Computed values

With PET-OMat-S (machine-learned potential), we obtain for SrGa2P2 in R-3m (remark: without LO-TO splitting) a highest zone-center phonon of 307 cm-1. With r2SCAN+D3(BJ), we obtain for MgBi2Te4 in R-3m (+3.6% shear strain between [0001] and [1-100]) (remark: without LO-TO splitting) a highest zone-center phonon of 224 cm-1. With GGA-PBEsol, we obtain for orthorhombic ordered Ta1.5Nb0.5Rh2In in Amm2 (remark: without LO-TO splitting) a highest zone-center phonon of 241 cm-1. Calculations on orthorhombic ZnSb2 in Pna2_1 with PET-MAD-S 1.6 (machine-learned potential) (remark: without LO-TO splitting) yield a highest zone-center phonon of 204 cm-1. With r2SCAN meta-GGA, we obtain for In3GaAlP5 in Cm (at 4 GPa) (remark: without LO-TO splitting) a highest zone-center phonon of 452 cm-1. Calculations on Ti5Ru4Al in P4/mmm with MACE-MPA-0 (machine-learned potential) (remark: without LO-TO splitting) yield a highest zone-center phonon of 334 cm-1. With HSE06 hybrid DFT, we obtain for tetragonal LaSnN in P4/nmm (remark: without LO-TO splitting) a highest zone-center phonon of 503 cm-1. Calculations on cubic Mg2Sr in Fd-3m with SevenNet-l3i5 (machine-learned potential) (remark: without LO-TO splitting) yield a highest zone-center phonon of 201 cm-1. Calculations on IrCu2Al3 in P-3m1 with GGA-PBEsol (remark: without LO-TO splitting) yield a highest zone-center phonon of 332 cm-1. Calculations on H in Pa-3 (at 1 GPa) with vdW-DF (remark: without LO-TO splitting) yield a highest zone-center phonon of 4340 cm-1. Experiment gives H2 (P63/mmc) at ambient pressure a highest zone-centre phonon of 4150 cm⁻¹ (coherent Raman spectroscopy of the Q1(0) vibron). With HSE06 hybrid DFT, we obtain for tetragonal Pt3Pd in I4/mmm (+3% biaxial strain in the (001) plane, other dimensions held) (remark: without LO-TO splitting) a highest zone-center phonon of 176 cm-1. Calculations on rhombohedral GaAl3BP5 in R3m (+1% biaxial strain in the (0001) plane) with r2SCAN meta-GGA (remark: without LO-TO splitting) yield a highest zone-center phonon of 725 cm-1. With GGA-PBEsol, we obtain for TiNbIr6 in P4/mmm (remark: without LO-TO splitting) a highest zone-center phonon of 271 cm-1. Calculations on cubic Nb3W in Pm-3n with PET-OMat-S (machine-learned potential) (remark: without LO-TO splitting) yield a highest zone-center phonon of 298 cm-1. With r2SCAN meta-GGA, we obtain for monoclinic La3YIn4S12 in Pm (remark: without LO-TO splitting) a highest zone-center phonon of 326 cm-1. With GGA-PBEsol, we obtain for orthorhombic InGa2P3 in Cmc2_1 (+2.4% biaxial strain in the (100) plane) (remark: without LO-TO splitting) a highest zone-center phonon of 357 cm-1.